DFT results

Compound & Space group & Case & experiment & Method & Remark & Result \\
\hline
Al3Ga2N4P & Imm2 & - & - & evGW0@r2SCAN & - & calculated band gap 1.29 eV \\
Fe3Ge & Pm-3m, cubic & under uniaxial strain of -1% in the [111] direction & unstrained Fe3Ge (P63/mmc): volume = 12.21 Å³/atom (diffraction) & DFT-r2SCAN & - & volume 12.2 Å³ per atom \\
CGeSi4 & P3m1, trigonal & - & - & DFT (LDA) & - & calculated band gap 0.00 eV \\
wurtzite ZnTe & P63mc & +2.25% shear strain between [1-100] and [11-20] & ZnTe (P63mc): band gap = 2.3 eV (nanostructure, micro-photoluminescence of single nanowires at room temperature) & DFT-PBEsol & - & calculated smallest direct gap 1.208 eV \\
Pb4MgTeSe4 & I4/m & - & - & DFT-r2SCAN & - & formation energy -0.75 eV per atom \\
ordered Cd0.75Hg0.25S0.5Se0.5 & R3m, rhombohedral & +1% isotropic strain within the (10-10) plane & - & Stillinger-Weber (force field) & without LO-TO splitting & highest zone-center phonon frequency 354 cm⁻¹ \\
FeB-type hafnium monosilicide & - & +1% isotropic strain within the (100) plane & unstrained HfSi (Pnma): volume = 16.97 Å³/atom (diffraction) & DFT-PBEsol & - & volume 16.9 Å³ per atom \\
thortveitite-type scandium pyrogermanate & - & -0.75% isotropic strain within the (100) plane & - & MACE-MPA-0+D3(BJ) (machine-learned potential) & - & lowest optical phonon at the zone centre (negative if imaginary) -48.81 cm⁻¹ \\
YAlO2S & P4mm & - & - & LAK & - & calculated band gap 4.21 eV \\
LaRhP & I41md, tetragonal & - & a = 4.185 Å & DFT-r2SCAN & - & lattice constant a 4.144 Å; lattice constant c 14.36 Å; density 7.346 g/cm³; mean distance to the nearest neighbour 2.633 Å; shortest distance from P to its first shell of neighbours 2.390 Å; longest distance from P to its first shell of neighbours 2.399 Å \\
CaCoF6 & R-3m, rhombohedral & - & - & DFT-PBEsol & doubtful & formation energy -2.47 eV per atom \\
MgPdO3 & R-3, rhombohedral & - & - & DFT-r2SCAN & - & mean electron effective mass 1.90 electron masses \\